We ran RS-DDH on Hf_W in monoclinic magnesium wolframate (1 in 8) and found that its computed widest gap near the Fermi level is 2.627 eV, its computed gap between filled and empty levels is 2.531 eV, its net spin moment of the cell is 2 μB and its largest spin moment on one atom is 0.798 μB. As measured, undoped MgWO4 (wolframite, P2/c) has a band gap of 4.06 eV (direct, optical absorption).
We ran PET-OMat-S (machine-learned potential) on orthorhombic Ir4Ag2Rh (space group Cmcm, no. 63) and found that its shear modulus (Hill average) is 88.12 GPa, its Young's modulus (Hill average) is 230.8 GPa, its highest zone-centre vibration of the computed cell is 209.5 cm⁻¹, its energy of mixing from Ir4Rh3 and Ir4Ag3 in the I4/mmm structure is 106.7 meV/atom, its Poisson's ratio (Hill average) is 0.310 and its longitudinal speed of sound in a polycrystal is 4.362 km/s.
When trigonal Mg2Pd3Sn (space group P-3m1, no. 164) is calculated with HSE03, the density of states within about 0.2 eV of the Fermi level is 0.296 states/eV per atom.
When Zr_Ba (6-fold site) in palmierite-type barium orthovanadate (16.7% Zr) is calculated with MS1 (remark: doubtful: the cells may differ in a second way, such as a distortion that only some of them made, so their differences needn't come from the stated change), the largest spin moment on one atom is 1.820 μB.
When monoclinic GaCl (gallium(I) chloride) (space group C2/m, no. 12) is calculated with rVV10, the computed band gap is 0.00 eV.
We ran PET-OMAD-S (machine-learned potential) on Sn_Ga× (next to 2 Ga and 1 Sn) in orthorhombic Ba2Ga3Sn (space group Pmm2, no. 25) (24-atom cell, from the pure elements) and found that its defect formation energy is -0.19 eV.
We ran HSE06 on Sc_Ru in B2 TiRu (25% Sc) and found that its density of states within about 0.4 eV of the Fermi level is 0.725 states/eV per atom.
We ran PBEsol on Pd_Al× in trigonal Zr3Co2PdAl3 (space group P31m, no. 157) (27-atom cell) and found that its density of states within about 0.4 eV of the Fermi level is 0.673 states/eV per atom.
We ran PET-MAD-S 1.6 (machine-learned potential) on monoclinic Tl3In3Ga2C6 (space group Pm, no. 6) and found that its highest zone-centre vibration of the computed cell is 630.0 cm⁻¹.
We ran TASK on a 2D sheet of monoclinic BiSeI (bismuth selenide iodide) (space group P2_1/m, no. 11) (1 layer) and found that its electron affinity is 3.90 eV. When BiSeI (Pnma) is measured, the electron affinity is 4.1 eV (film, UPS ionisation energy minus the measured optical gap).
When Zr_Ta in 2H-tantalum(IV) selenide (4.17% Zr) is calculated with LDA (remark: doubtful: the cells may differ in a second way, such as a distortion that only some of them made, so their differences needn't come from the stated change), the density of states within about 0.4 eV of the Fermi level is 0.615 states/eV per atom.
When monoclinic Ni4B4ClF19 (space group C2, no. 5) is calculated with vdW-DF-cx (remark: not the ground state), the largest spin moment on one atom is 1.731 μB.
When Mo (space group Pm-3n) is calculated with PBEsol, the volume is 15.6 Å³ per atom. Measurements on Mo (Im-3m) find a volume of 15.59 Å³/atom (diffraction).
We ran r2SCAN+SOC on Hf_Ta (site 2 of 2) in triclinic Ta3Ti2VC6 (space group P-1, no. 2) (1 in 6) and found that its density of states within about 0.4 eV of the Fermi level is 0.337 states/eV per atom.
We ran r2SCAN+D3(BJ) on monoclinic Ge3AsP2 (space group C2/m, no. 12) and found that its mean electron mass is 0.38 electron masses.
We ran LDA on In_Si in γ-YPS (space group P2_1/c, no. 14) (1 in 8) and found that its net spin moment of the cell is 1 μB and its largest spin moment on one atom is 0.206 μB.
We ran r2SCAN+rVV10 on hexagonal Ti4SnC2Se (space group P-6m2, no. 187) and found that its energy of formation is -1.07 eV per atom.
We ran PBEsol on monoclinic Cd3ZnS3Se(010) (space group Cm, no. 8) (4.1 Å film) and found that its surface energy is 0.31 J/m².
We ran r²SCAN on a (100) film of LaAu3Al3 (about 9 Å thick (on the ordered crystal's own axes), with In for the outermost Al) and found that its density of states within about 0.2 eV of the Fermi level is 0.527 states/eV per atom.
We ran r²SCAN on V_Ru× in trigonal Ru2RhAl3 (space group P-3m1, no. 164) (36-atom cell, from the pure elements) and found that its defect formation energy is 1.51 eV.
When trigonal CaLa2Te3(10-10) (space group P-3m1, no. 164) (15.5 Å film) is calculated with BLYP, the density of states within about 0.2 eV of the Fermi level is 0.726 states/eV per atom.
We ran PET-OMat-S (machine-learned potential) on Cl_Se (next to 3 Cu and 3 Hf) in triclinic Cu2HfSe3 (space group P-1, no. 2) (1 in 12) and found that its substitution energy is 0.31 eV.
We ran MS-PBEl on Se_S (site 1 of 2) in monoclinic In3Ga3S2Te4 (space group Cm, no. 8) (1 in 6) (remark: doubtful: it includes the strain energy of another functional's geometry) and found that its substitution energy is -0.09 eV.
When a (010)-oriented surface of monoclinic SrZrO3 (strontium zirconium trioxide) (space group C2/c, no. 15) (10.0 Å film) is calculated with optB86b-vdW, the electron affinity is 2.05 eV.
We ran r2SCAN+rVV10 on Ga_Sc× (site 1 of 2) in monoclinic Y3Sc2GaN6 (space group Cm, no. 8) (36-atom cell, from the pure elements) and found that its defect formation energy is 4.43 eV.
We ran r²SCAN on the (100) surface of NbWGe2Si2 (space group C2/m) (16.3 Å film) and found that its density of states within about 0.2 eV of the Fermi level is 0.419 states/eV per atom.
When tetragonal HfPtNiZn (space group I-4m2, no. 119) is calculated with rVV10, the density of states within about 0.4 eV of the Fermi level is 0.502 states/eV per atom.
We ran r²SCAN on Sn_Al in A15 Mo3Al (space group Pm-3n, no. 223) (1 in 8) and found that its lattice constant a is 4.966 Å, its mean distance from the doped site to its 12 nearest neighbours is 2.825 Å and its change in volume per atom is 1.245 %.
When V_Mg× (next to 12 Mg) in hexagonal CaMg14Hf (space group P-6m2, no. 187) (32-atom cell) is calculated with HSE06, the density of states within about 0.4 eV of the Fermi level is 0.464 states/eV per atom.
When tetragonal Zr2Ti2PdAu (space group I-4m2, no. 119) is calculated with PBEsol, the volume is 18.1 Å³ per atom.
We ran TASK on orthorhombic TiNbMoCo (space group Imm2, no. 44) and found that its computed band gap is 0.00 eV.
When Co2NiAgAl4 (space group Cmmm) is calculated with TM, the density of states within about 0.4 eV of the Fermi level is 0.478 states/eV per atom.